DFT results

InAg₃ in Pmmm was studied in HSE06, where its density of states within about 0.2 eV of the Fermi energy equals 0.265 states/eV per atom and its ⟨vF⟩ equals 12.20 10⁵ m/s. NaGeO6I in P312 (-3% biaxial strain in the (0001) plane) was studied in PET-OMat-S (machine-learned potential), where its volume equals 13 Å³/atom. hexagonal vanadium disilicide (ε_[112̄0] = +1.2%, uniaxial) was studied in PBEsol, where its lowest q = 0 optical phonon frequency ν_opt (minus sign if imaginary) equals 155.8 cm-1. Within r2SCAN, ScCuZn₂ in Fm3̄m is found to have a density of states within about 0.2 eV of the Fermi energy of 0.351 states/eV per atom, a ⟨vF⟩ of 5.899 10⁵ m/s, an isotropically averaged Drude plasma energy of 4.846 eV and a direction-averaged ρλ of 13.57 10⁻¹⁶ Ω m². A15 Nb₃Ir was studied in HSE06, where its volume equals 17 Å³/atom. Experimentally, it has a volume of 16.92 Å³/atom (diffraction). Within PBEsol, Ru₄CoAl₅ in P4/mmm is found to have a room-temperature resistivity of 10 micro-ohm cm. Within r2SCAN, LaZrPd₂ in P4/mmm is found to have an out-of-plane (c-axis) ρλ product of 15.15 10⁻¹⁶ Ω m². Within PBEsol, Cr3Si-type V₃Au (fixed V₃Ga cell) is found to have a lowest q = 0 optical phonon frequency ν_opt (minus sign if imaginary) of 91.74 cm-1. Within r2SCAN, In₂Ga₂PAs₃ in R3m (+1% (101̄0) biaxial strain) is found to have a lowest q = 0 optical phonon frequency ν_opt (minus sign if imaginary) of 40.24 cm-1. Within AM05, Hg₂STe in P3m1 is found to have a volume of 31 Å³/atom. lead telluride (PbTe) in P6₃/mmc (ε_[112̄0] = -0.8%, uniaxial) was studied in GFN1-xTB (tight binding), where its volume equals 30 Å³/atom. In experiments on unstrained PbTe (Fm-3m), the volume is 29.18 Å³/atom (diffraction). Within SevenNet-l3i5 (machine-learned potential), MgMo₂Au₃ in P4/mmm is found to have a C44 of 51.86 GPa, a Poisson's ratio (Voigt–Reuss–Hill average) of 0.398, a longitudinal sound velocity vl (polycrystalline) of 3.835 km s⁻¹, a polycrystalline shear wave velocity of 1.580 km s⁻¹ and an elastic-constant Debye temperature TD of 206.4 K. MgCdIn₄O₈ in F4̄3m was studied in PBEsol, where its electron effective mass equals 0.20 mₑ. YZn2AlGa in F222 was studied in r²SCAN+rVV10, where its density of states within about 0.4 eV of the Fermi energy equals 0.230 states/eV per atom and its energy relative to the composition-weighted average of YZn₂Ga₂ and YZn₂Al₂ in their I4/mmm forms equals -2.490 meV atom⁻¹. normal spinel magnesium orthostannate was studied in r2SCAN, where its E_form equals -2.5 eV per atom. Within HSE06, RbLiTeBr6 in P312 is found to have a theoretical VBM–CBM gap of 3.4 eV.